DFT results

compound  symmetry  case  theory  remark  result  measured
Na2KPOS3  Cm  (001) plane strained biaxially by +4.5%  r2SCAN  without LO-TO splitting  maximum zone-center phonon frequency (no LO-TO splitting) 1024 cm-1  -
intermetallic CaMg2Au3  P4/mmm  -  PET-OMat-S (machine-learned potential)  -  compression modulus 65 GPa  -
V2CN  P3m1  keeping the Ta2CN lattice  r2SCAN  -  magnetic moment 0.8 Bohr magnetons per atom  -
intermetallic PtRu3  Pm-3m  -  rSCAN  -  electronic DOS in a window of about ±0.2 eV centered on the Fermi energy 0.987 states/eV per atom; Fermi-surface average of v_F 6.241 10⁵ m/s  -
gallium chloride (GaCl3)  P-1  at a pressure of 3 GPa  rVV10  without LO-TO splitting  maximum zone-center phonon frequency (no LO-TO splitting) 427 cm-1  -
SNF  P-421c  at a pressure of 4 GPa  rVV10  without LO-TO splitting  maximum zone-center phonon frequency (no LO-TO splitting) 1104 cm-1  -
intermetallic Ta2Cr  P4/nmm  -  r2SCAN  -  electronic DOS in a window of about ±0.2 eV centered on the Fermi energy 0.990 states/eV per atom  -
strontium molybdenum fluoride SrMoF6  P312  (11-20) plane strained biaxially by -0.8%  BLYP  -  largest on-site spin moment 1.063 μB  -
strontium palladium lithium nitride Sr2PdLiN  P4/mmm  -  HSE12  doubtful  computed energy band gap 0.4 eV  -
potassium lanthanum oxide KLaO2  P63/mmc  -  r2SCAN  without LO-TO splitting  maximum zone-center phonon frequency (no LO-TO splitting) 443 cm-1  -
beryllium cadmium zinc sulfide Be4CdZn3S8  P3m1  -  r2SCAN  -  hole effective mass (harmonic mean over directions) 0.781 m_0  -
intermetallic Zr2Mo3Cr  R-3m  -  HSEsol+SOC  -  atomic volume 17 Å³/atom  -
lead zinc tin telluride Pb2ZnSnTe4  P4mm  -  r2SCAN  -  electronic DOS in a window of about ±0.2 eV centered on the Fermi energy 0.091 states/eV per atom  -
intermetallic Pt3Pd  Cmmm  -  HSE06  -  computed energy band gap 0.0 eV  -
HgMn3S3Te  Pmm2  -  r2SCAN  not the ground state  atomic volume 25 Å³/atom  -
CdZnSSe  Pmm2  -  PBEsol  -  computed energy band gap 0.9 eV  Cd0.5Zn0.5S0.5Se0.5 (wurtzite, P63mc): band gap = 2.45 eV (film, 300 K, optical transmission)